Compound, Space group, Case, measured, Theory, Remark, Result
TbScGe, I4/mmm, -, "a = 4.24, c = 15.41 Å (powder X-ray diffraction)", DFT-PBEsol, -, lattice constant a 4.186 Å; lattice constant c 15.43 Å; density 6.794 g/cm³; mean distance to the nearest neighbour 2.917 Å; shortest distance between two atoms 2.873 Å
CaO3 (010) surface, Aea2, 9.1 Å thick film, -, BEEF-vdW, -, electron affinity 2.40 eV
Mg2FeRh4Ge, P4/mmm, "neutral Rh_Mg center (site 1 of 2), supercell of 32 atoms", -, PBEsol+DMFT, -, largest lasting moment of a d shell in the paramagnet 3.097 μB; largest instantaneous moment of a d shell 3.208 μB
Cu5In (10-10) surface, P-62m, 15.9 Å thick film, -, r2SCAN+D3(BJ)-ATM, -, surface energy 1.88 J/m²
Rb2NaNiF6, Fm-3m, -, -, DFT-r2SCAN, "doubtful: the run may have ended in a false, metastable or unconverged electronic or spin state", density of states within about 0.2 eV of the Fermi level 0.899 states/eV per atom; spin polarisation near the Fermi level -76.33 %; largest spin moment on one atom 2.182 μB
Y3Pd2Ga3Ge (10-10) surface, P-62m, 6.4 Å thick film, -, DFT-PBEsol, -, calculated band gap 0.00 eV
MgCo6P4, P-6m2, "Te_P center (9-fold site), substitution level 1/12", -, DFT-r2SCAN, -, density of states within about 0.4 eV of the Fermi level 0.587 states/eV per atom
KZnB3O6, P-1, "Bi_Zn center, substitution level 1/4", -, DFT-HSE06, -, substitution energy 3.09 eV
NbAu2, P6/mmm, "In_Nb center, substitution level 1/9", -, DFT-r2SCAN, -, lattice constant a 4.682 Å; lattice constant c 2.760 Å; mean distance from the doped site to its 14 nearest neighbours 3.029 Å; change in volume per atom 1.477 %
NaBa2Sr2Ta3O12, Fmmm, -, -, r2SCAN+rVV10, doubtful: the cell and its end members may not have kept one structure, energy of mixing from NaBa4Ta3O12 and NaSr4Ta3O12 in the Im-3m structure 2.484 meV/atom
Hf2NbTe2, I4/mmm, "neutral Te_Hf center, supercell of 25 atoms", -, rev-vdW-DF2, -, density of states within about 0.4 eV of the Fermi level 0.524 states/eV per atom
In2Sb4Se4Te5, Cm, -, -, HSE06+D3(BJ), -, calculated band gap 0.46 eV
MgHgZn2S4, I-42m, "Cu_Hg center, substitution level 1/4", -, DD-PBE0, doubtful, net spin moment of the cell 1 μB
In2Al3As5 (010) surface, Cm, 8.3 Å thick film, -, HISS, -, ionization potential 5.92 eV
1T-VS2, P-3m1, "In substituting for V, 1 in 9", -, optB88-vdW, -, density of states within about 0.4 eV of the Fermi level 0.655 states/eV per atom; spin polarisation near the Fermi level 24.63 %; net spin moment of the cell 5.922 μB; largest spin moment on one atom 0.997 μB
Al4Ti3C6, R-3m, "neutral V_Ti center (site 1 of 2), supercell of 52 atoms", -, DFT-PBEsol, -, density of states within about 0.4 eV of the Fermi level 0.250 states/eV per atom
CaAuInGa (100) surface, C2/m, 10.4 Å thick film, -, HSEsol+SOC, doubtful, density of states within about 0.2 eV of the Fermi level 0.329 states/eV per atom
Sc5MnCu4 (110) surface, P4/mmm, 9.0 Å thick film, -, HISS, -, work function 3.68 eV
Mg3VO4, Cmmm, -, -, DFT-r2SCAN, -, largest spin moment on one atom 2.311 μB
Mn2ZnC (10-10) surface, P6_3/mmc, 4.9 Å thick film, -, PBEsol+DMFT, -, largest lasting moment of a d shell in the paramagnet 3.092 μB; largest instantaneous moment of a d shell 3.358 μB
Ti4AlSiN2, P-6m2, -, -, HSE12s, -, calculated band gap 0.00 eV
Ni2SiO4, Fd-3m, -, "Ni2SiO4 (Pnma): ordered moment = 2.03 μB (for Ni, 2 K, neutron powder diffraction)", PBEsol+U, -, largest spin moment on one atom 1.793 μB
ZrSSe, P2/m, -, -, rVV10, -, mean electron mass 0.46 electron masses
NdRhSi3, I4mm, -, -, DFT-PBEsol, -, volume 17.0 Å³ per atom